Simulation summary

orthorhombic ordered PdSn0.5Ge0.5 (Pmn21, no. 31); SevenNet-0 (machine-learned potential); shear modulus (Hill average) 16.29 GPa; Young's modulus (Hill average) 46.44 GPa; Poisson's ratio (Hill average) 0.425; longitudinal speed of sound in a polycrystal 3.701 km/s; transverse speed of sound in a polycrystal 1.333 km/s; elastic Debye temperature 171.1 K
monoclinic O4 W1 Zr1 (Pc, no. 7); PET-OMat-S (machine-learned potential); shear modulus (Hill average) 95.31 GPa; Young's modulus (Hill average) 248.7 GPa; highest zone-centre vibration of the computed cell 726.9 cm⁻¹; Poisson's ratio (Hill average) 0.305; longitudinal speed of sound in a polycrystal 6.541 km/s; transverse speed of sound in a polycrystal 3.466 km/s
tetragonal Ag2 Al1 F5 (P4/mmm, no. 123); RPBE (remark: doubtful: the cell is unstable against strain in DFT); shear modulus (Hill average) 7.84 GPa; Young's modulus (Hill average) 21.95 GPa; elastic constant C11 61.26 GPa; elastic constant C12 8.72 GPa; elastic constant C13 24.59 GPa; elastic constant C33 119.5 GPa
Cd5Zn3S4Se4 (Cm); MACE-MPA-0 (machine-learned potential); shear modulus (Hill average) 16.92 GPa; Young's modulus (Hill average) 45.46 GPa; Poisson's ratio (Hill average) 0.343
orthorhombic ordered Ta0.5Nb0.5B (Amm2, no. 38); SevenNet-l3i5 (machine-learned potential); shear modulus (Hill average) 143.1 GPa; Young's modulus (Hill average) 362.6 GPa
BiSb3Te6 (Pm); MACE-MPA-0+D3(BJ) (machine-learned potential); shear modulus (Hill average) 17.67 GPa; Young's modulus (Hill average) 45.82 GPa; Poisson's ratio (Hill average) 0.297 [measured: BiSb3Te6 (alloy, R-3m): shear modulus = 20 GPa (ultrasonic pulse-echo); Bi0.5Sb1.5Te3 (alloy, R-3m): Young's modulus = 59 GPa (polycrystal, zone melted, parallel to growth direction, PEM), Poisson's ratio = 0.36 (polycrystal, zone melted, normal to growth direction)]
tetragonal Ge6 Si5 Sn1 (P-4m2, no. 115); MACE-MPA-0 (machine-learned potential); shear modulus (Hill average) 34.14 GPa; Young's modulus (Hill average) 87.93 GPa; elastic constant C11 122.1 GPa; elastic constant C12 34.20 GPa; elastic constant C13 52.45 GPa; elastic constant C33 99.09 GPa
tetragonal Ca1 K5 P3 Sr1 (I-4m2, no. 119); DFT-r2SCAN; shear modulus (Hill average) 14.43 GPa; Young's modulus (Hill average) 35.96 GPa; Poisson's ratio (Hill average) 0.246; longitudinal speed of sound in a polycrystal 4.485 km/s; transverse speed of sound in a polycrystal 2.603 km/s; elastic Debye temperature 269.6 K
trigonal Mg1 Mn1 Mo2 N4 (P-3m1, no. 164); SevenNet-0 (machine-learned potential); shear modulus (Hill average) 75.62 GPa; Young's modulus (Hill average) 206.2 GPa; elastic constant C11 428.9 GPa; elastic constant C12 288.6 GPa; elastic constant C13 134.3 GPa; elastic constant C33 352.7 GPa
tetragonal Al2 Co1 Cu1 (P4/mmm, no. 123); PET-OMat-S (machine-learned potential); shear modulus (Hill average) 66.28 GPa; Young's modulus (Hill average) 171.8 GPa; elastic constant C11 192.6 GPa; elastic constant C12 115.9 GPa; elastic constant C13 120.9 GPa; elastic constant C33 164.1 GPa
monoclinic Mo2 Ta2 W1 (Cm, no. 8); PET-OMat-S (machine-learned potential); shear modulus (Hill average) 79.70 GPa; Young's modulus (Hill average) 214.7 GPa
monoclinic Al1 In1 O3 (Cc, no. 9); DFT-PBE; shear modulus (Hill average) 39.57 GPa; Young's modulus (Hill average) 103.1 GPa; Poisson's ratio (Hill average) 0.303; longitudinal speed of sound in a polycrystal 5.850 km/s; transverse speed of sound in a polycrystal 3.110 km/s
hexagonal Cl1 Mg2 P1 (P-6m2, no. 187); DFT-PBEsol; shear modulus (Hill average) 18.52 GPa; Young's modulus (Hill average) 49.50 GPa; elastic constant C11 63.93 GPa; elastic constant C12 48.89 GPa; elastic constant C13 25.46 GPa
monoclinic Bi2 Sb4 Te9 (C2/m, no. 12); PET-OMat-S+D3(BJ) (machine-learned potential); shear modulus (Hill average) 16.27 GPa; Young's modulus (Hill average) 42.04 GPa
monoclinic Ge2 Pb1 Si1 (Cm, no. 8); DFT-PBE (remark: doubtful: differences from other cells or methods may come from unequal k-meshes, smearings or other settings); shear modulus (Hill average) 29.58 GPa; Young's modulus (Hill average) 73.87 GPa; Poisson's ratio (Hill average) 0.249; longitudinal speed of sound in a polycrystal 3.890 km/s; transverse speed of sound in a polycrystal 2.249 km/s; elastic Debye temperature 247.7 K
CsRbCd2F6 (Fm-3m); PET-MAD-S 1.6 (machine-learned potential); shear modulus (Hill average) 26.99 GPa; Young's modulus (Hill average) 70.90 GPa; highest zone-centre vibration of the computed cell 490.1 cm⁻¹; Poisson's ratio (Hill average) 0.314; longitudinal speed of sound in a polycrystal 4.338 km/s; transverse speed of sound in a polycrystal 2.261 km/s
monoclinic S1 Te2 Zn3 (Cm, no. 8); PET-MAD-S 1.6 (machine-learned potential); shear modulus (Hill average) 26.14 GPa; Young's modulus (Hill average) 67.52 GPa; Poisson's ratio (Hill average) 0.291; longitudinal speed of sound in a polycrystal 4.099 km/s; transverse speed of sound in a polycrystal 2.224 km/s; elastic Debye temperature 251.6 K
monoclinic B4 Co1 Fe3 (Pm, no. 6); PET-OMat-S (machine-learned potential); shear modulus (Hill average) 144.1 GPa; Young's modulus (Hill average) 365.6 GPa; Poisson's ratio (Hill average) 0.268
tetragonal F12 Mg1 Rb4 Sr1 Zn2 (I4/mmm, no. 139); PET-MAD-S 1.6 (machine-learned potential); shear modulus (Hill average) 32.67 GPa; Young's modulus (Hill average) 83.87 GPa; highest zone-centre vibration of the computed cell 521.3 cm⁻¹; energy of mixing from Rb2MgZnF6 and Rb2SrZnF6 in the P4/mmm structure -18.44 meV/atom
rhombohedral ordered LiTa0.5Nb0.5O3 (R3, no. 146); SevenNet-l3i5 (machine-learned potential); shear modulus (Hill average) 54.77 GPa; Young's modulus (Hill average) 140.7 GPa; elastic constant C11 186.3 GPa; elastic constant C12 61.90 GPa; elastic constant C13 68.38 GPa; elastic constant C33 211.6 GPa
cubic Fe1 Ni3 O4 (Pm-3m, no. 221); SevenNet-l3i5 (machine-learned potential) (remark: not the ground state); shear modulus (Hill average) 93.17 GPa; Young's modulus (Hill average) 247.6 GPa; highest zone-centre vibration of the computed cell 384.6 cm⁻¹; energy of mixing from FeO and NiO in the Fm-3m structure 121.5 meV/atom; Poisson's ratio (Hill average) 0.329; longitudinal speed of sound in a polycrystal 7.594 km/s
monoclinic Cu1 Ga1 I4 (C2/m, no. 12); PBE+D3(BJ) (remark: doubtful); shear modulus (Hill average) 11.01 GPa; Young's modulus (Hill average) 28.22 GPa; Poisson's ratio (Hill average) 0.281
cubic ordered Cs0.25K0.75Cl (Pm-3m, no. 221); PET-MAD-S 1.6 (machine-learned potential); shear modulus (Hill average) 9.68 GPa; Young's modulus (Hill average) 24.33 GPa; highest zone-centre vibration of the computed cell 178.9 cm⁻¹; energy of mixing from KCl and CsCl in the Fm-3m structure 43.41 meV/atom; Poisson's ratio (Hill average) 0.257; longitudinal speed of sound in a polycrystal 3.560 km/s
tetragonal ordered HgSe0.8Te0.2 (I-4m2, no. 119); MACE-MPA-0 (machine-learned potential); shear modulus (Hill average) 13.76 GPa; Young's modulus (Hill average) 36.93 GPa; elastic constant C11 63.53 GPa; elastic constant C12 21.15 GPa; elastic constant C13 34.05 GPa; elastic constant C33 45.90 GPa
Hf2ZrS3Se3 (P3m1); PBE+D3(BJ); shear modulus (Hill average) 27.35 GPa; Young's modulus (Hill average) 66.28 GPa; elastic constant C11 130.4 GPa; elastic constant C12 25.56 GPa
Ag2In5 (C2/m); PET-MAD-S 1.6 (machine-learned potential); shear modulus (Hill average) 4.78 GPa; Young's modulus (Hill average) 13.92 GPa; Poisson's ratio (Hill average) 0.454; longitudinal speed of sound in a polycrystal 2.626 km/s; transverse speed of sound in a polycrystal 0.759 km/s; elastic Debye temperature 91.18 K
rhombohedral Mo3 Nb1 Ta1 (R3m, no. 160); PET-OMat-S (machine-learned potential); shear modulus (Hill average) 82.47 GPa; Young's modulus (Hill average) 220.5 GPa; elastic constant C11 331.6 GPa; elastic constant C12 166.4 GPa; elastic constant C13 182.2 GPa; elastic constant C33 300.2 GPa
monoclinic Ni1 Pd1 (C2/m, no. 12); MACE-MPA-0 (machine-learned potential); shear modulus (Hill average) 51.44 GPa; Young's modulus (Hill average) 140.1 GPa; Poisson's ratio (Hill average) 0.361; longitudinal speed of sound in a polycrystal 4.792 km/s; transverse speed of sound in a polycrystal 2.233 km/s; elastic Debye temperature 316.0 K
triclinic O14 P4 Ti1 V1 (P1, no. 1); MACE-MPA-0+D3(BJ) (machine-learned potential); shear modulus (Hill average) 34.81 GPa; Young's modulus (Hill average) 86.26 GPa; highest zone-centre vibration of the computed cell 1141 cm⁻¹; energy of mixing from VP2O7 and TiP2O7 in the P21 structure -0.078 meV/atom; Poisson's ratio (Hill average) 0.239; longitudinal speed of sound in a polycrystal 5.986 km/s
cubic ordered Si0.875Ge0.125 (P-43m, no. 215); GFN1-xTB (tight binding); shear modulus (Hill average) 44.73 GPa; Young's modulus (Hill average) 113.5 GPa; energy of mixing from Ge and Si in the Fd-3m structure -53.65 meV/atom; Poisson's ratio (Hill average) 0.269; Vickers hardness (empirical estimate) 6.754 GPa; longitudinal speed of sound in a polycrystal 7.515 km/s
orthorhombic ordered Cd0.8Zn0.2S0.6Se0.4 (Imm2, no. 44); PET-OMAD-S (machine-learned potential); shear modulus (Hill average) 18.70 GPa; Young's modulus (Hill average) 50.68 GPa; Poisson's ratio (Hill average) 0.355; longitudinal speed of sound in a polycrystal 4.017 km/s; transverse speed of sound in a polycrystal 1.903 km/s; elastic Debye temperature 218.8 K
Ta3Nb3P2N4 (P1); PET-OMAD-S (machine-learned potential); shear modulus (Hill average) 130.4 GPa; Young's modulus (Hill average) 334.5 GPa; highest zone-centre vibration of the computed cell 529.3 cm⁻¹; energy of mixing from TaNbP2 and TaNbN2 in the C2 structure 283.1 meV/atom; Poisson's ratio (Hill average) 0.282; longitudinal speed of sound in a polycrystal 6.414 km/s